compound & space group & system & method & remark & result & measured \\
\hline
Mg2O7Zn5 & R3m & - & WC & - & computed largest energy gap near the Fermi level 1.066 eV; computed energy gap between occupied and unoccupied states 1.066 eV & - \\
BeCl2 & P-3m1 & sheet, 1 layer & r²SCAN+D3(BJ) & - & cleavage energy 0.23 J m-2 & - \\
CaLi4N2 & I41/amd & - & PBE+D3 & - & computed band gap Eg 1.40 eV & - \\
baddeleyite-type titanium dioxide & P21/c & - & r2SCAN & - & mean atomic volume 9.7 Å³ per atom & volume 8.68 Å³/atom (diffraction) \\
CaGe2Pd2(100) & I4/mmm & 8.7 Å film & PBE & - & DOS near EF (about ±0.2 eV) 0.550 states/eV per atom & - \\
C2HfZr & R-3m & neutral oxygen at an interstitial site (O_{i}), 28-atom cell, from the pure elements & PBE & doubtful: it includes the strain energy of another functional's geometry & defect formation enthalpy ΔHf 1.28 eV & - \\
WVS2Se2 & P3m1 & neutral S-on-V antisite, 24-atom cell, from the pure elements & r²SCAN+rVV10 & doubtful: it includes the strain energy of another functional's geometry & defect formation enthalpy ΔHf 5.27 eV & - \\
AlAs3GaIn & P3m1 & - & HSE06@PBE & - & computed lowest direct bandgap 0.901 eV & - \\
Mo3S4SeTe & Cm & iodine at the sulfur position (I_{S}) (site 1 of 4), 1 in 20 & PBE+D3(BJ) & - & substitution energy E_sub 2.22 eV & - \\
As2Ga5P2Sb(11-20) & R3m & 8.1 Å film & PBE & - & electron affinity (EA) 3.95 eV & - \\
N2NbZr & P-6m2 & - & r2SCAN & - & DOS near EF (about ±0.2 eV) 0.385 states/eV per atom; Fermi-surface average of vF 4.228 10⁵ m/s & - \\
Cd2F6Sn(100) & I4/mmm & 5.9 Å film & PBE & - & mean nearest-neighbor separation 2.321 Å; z_max − z_min of the slab's atomic positions 3.964 Å; shortest interatomic contact 2.278 Å & - \\
InSbTe3 & R3m & nanosheet, 1 layer & PBE+D3(BJ) & doubtful & electron affinity (EA) 4.50 eV & - \\
AsNb2P(010) & Imm2 & 6.8 Å film & LDA & doubtful: it includes the strain energy of another functional's geometry & γ_surf 2.79 J m-2 & - \\
Ni2CuAl & Pmm2 & (110) surface, 6.2 Å film & PBE & - & DOS near EF (about ±0.2 eV) 0.754 states/eV per atom & - \\
CrOCl (chromium(III) oxychloride) & Pmmn & nanosheet, 1 layer & HSEsol & - & magnetization M 1.00 μB/atom & - \\
fcc cobalt(110) & - & 4.9 Å film & PBEsol & - & DOS near EF (about ±0.2 eV) 1.178 states/eV per atom; spin polarization near the Fermi level -69.98 %; maximum site-projected spin moment 1.813 μ_B & - \\
Au2Cu5 & C2/m & (100) surface, 8.7 Å film & PBEsol & - & DOS near EF (about ±0.2 eV) 0.297 states/eV per atom & - \\
B2Co2Y & I4/mmm & manganese at the cobalt position (Mn_{Co}), 1 in 10 & PBEsol & - & length of lattice vector a 3.537 Å; c lattice constant 9.230 Å; average distance from the impurity site to the 4 nearest atoms 1.979 Å; volumetric strain based on volume per atom 1.066 % & - \\
AgMg2(001) & I4/mmm & 20.2 Å film & WC & - & computed band gap Eg 0.00 eV & - \\
CuInP2Se6 (CIPSe) & P-31c & nanosheet, 1 layer & SevenNet-l3i5+D3(BJ) (machine-learned potential) & - & cleavage energy 0.36 J m-2 & - \\
C4Ta3Ti & Pm-3m & phosphorus at the carbon position (P_{C}) (next to 6 Ta), 1 in 16 & r2SCAN & doubtful & substitution energy E_sub 2.54 eV & - \\
γ-tellurium dioxide & P212121 & - & HSE03 & - & computed lowest direct bandgap 4.069 eV & TeO2 (alpha-TeO2 (paratellurite), P41212): smallest direct gap 3.79 eV (powder, diffuse reflectance spectroscopy) \\
MoTe4W & C2/m & nanosheet, 1 layer & PBE & doubtful: it includes the strain energy of another functional's geometry & formation energy -0.08 eV per atom & - \\